Calculated properties

formula & space group & case & measured & theory & remark & result \\
\hline
ordered TiSi$_{0.5}$Ge$_{0.5}$ & Pmmm, no. 47 & uniaxial [100] strain of +1.6%, laterally clamped & - & PBE & - & electronic density of states near the Fermi level (within about 0.2 eV) 0.584 states/eV per atom \\
Mg3ZnSe4 & P-43m & - & - & PBEsol & - & static k value 8.0 \\
ZnGeN2 & R3m & - & ZnGeN2 (Pna21): highest zone-centre phonon 785.9 cm⁻¹ (single crystal, polarized micro-Raman) & PBEsol & without LO-TO splitting & highest phonon wavenumber at q = 0 (without LO–TO splitting) 769 cm-1 \\
Ga$_{3}$Zn & Pm-3m, no. 221 & - & - & PBEsol & without LO-TO splitting & highest phonon wavenumber at q = 0 (without LO–TO splitting) 165 cm-1 \\
MgAl$_{4}$ZrN$_{6}$ & Cm, no. 8 & - & - & PBE0@PBE & - & calculated VBM–CBM gap 5.50 eV \\
Fe$_{2}$O$_{3}$ & R-3c, no. 167 & - & Fe2O3 (α, corundum, R-3c): ordered moment 5 μB (for Fe, approximate, neutron diffraction) & optB86b-vdW & - & electronic density of states near the Fermi level (within about 0.2 eV) 0.781 states/eV per atom; spin polarization near E$_{F}$ -99.77 %; largest atomic spin magnetic moment 0.930 Bohr magnetons \\
ordered Ge$_{1.5}$Si$_{1.5}$N$_{4}$ & Pm, no. 6 & biaxially strained by -2.4% in the (100) plane & - & PBE+D3(BJ) & - & calculated lowest direct bandgap 3.320 eV \\
TiMo$_{2}$ & Fmmm, no. 69 & uniaxial [010] strain of +2%, laterally clamped & - & PBEsol & - & electronic density of states near the Fermi level (within about 0.2 eV) 1.058 states/eV per atom; mean magnitude of the group velocity on the Fermi surface 4.496 10⁵ m/s \\